CrIBr2 (C2, #5), ferromagnetic configuration | r²SCAN+rVV10 | computed band gap 1.50 eV
BeCdHg4Zn2Te8 (Cm) | DFT (r2SCAN) (remark: doubtful) | computed band gap 0.36 eV
IrPtAg3Al5 (P4mm, #99) | WC | computed band gap 0.00 eV
Sr2SnO4 (P42/ncm) | LC-ωPBE | computed band gap 10.07 eV [measured: Sr2SnO4 (Cmce): optical gap 4.6 eV (roughly, at an unstated temperature, by optical absorption)]
Sc3Ni4Zn2 (C2/m, #12), in the Sc3Pd4Zn2 lattice | hybrid DFT (HSE06) | computed band gap 0.00 eV
Sn3Se2Te (Cmc21, #36) | r²SCAN+rVV10 | computed band gap 0.19 eV
Hf2Ti2Mn3Ir (Pmmm, #47), +1.6% biaxial strain parallel to (100), zero out-of-plane strain | DFT (r2SCAN) (remark: doubtful) | computed band gap 0.00 eV
Sc2Te (P63mc, #186) | DFT (r2SCAN) | computed band gap 0.00 eV
BNH2 (P43212, #96), at 0.5 gigapascals | HSE06+D3(BJ) | computed band gap 6.26 eV
PtMo2Se2Te4 (P-6m2), -2% biaxial strain in the (0001) plane | r²SCAN+rVV10 | computed band gap 0.00 eV
TiRh2Al (P4/mmm, #123) | LAK | computed band gap 0.00 eV
h-boron nitride (P63/mmc, #194), under uniaxial strain of -1.2% in the [1-100] direction | HSE06@PBE | computed band gap 4.85 eV [measured: unstrained BN (hexagonal (h-BN), P63/mmc): band gap 5.8 eV (reflection)]
YPd2Al (P63/mmc), +1% biaxial strain in the (0001) plane | vdW-DF2 | computed band gap 0.00 eV
C8H8OSe2 (P-1, #2) | BEEF-vdW | computed band gap 1.85 eV
Hf2VS6 (R-3, #148), (0001) biaxial strain, ε = +3% | HSE06+D3(BJ) (remark: doubtful: the run may have ended in a false, metastable or unconverged electronic or spin state) | computed band gap 0.00 eV
BaMg2LaFe (P4/mmm, #123), (001) biaxial strain, ε = -2% | hybrid DFT (HSE06) | computed band gap 0.00 eV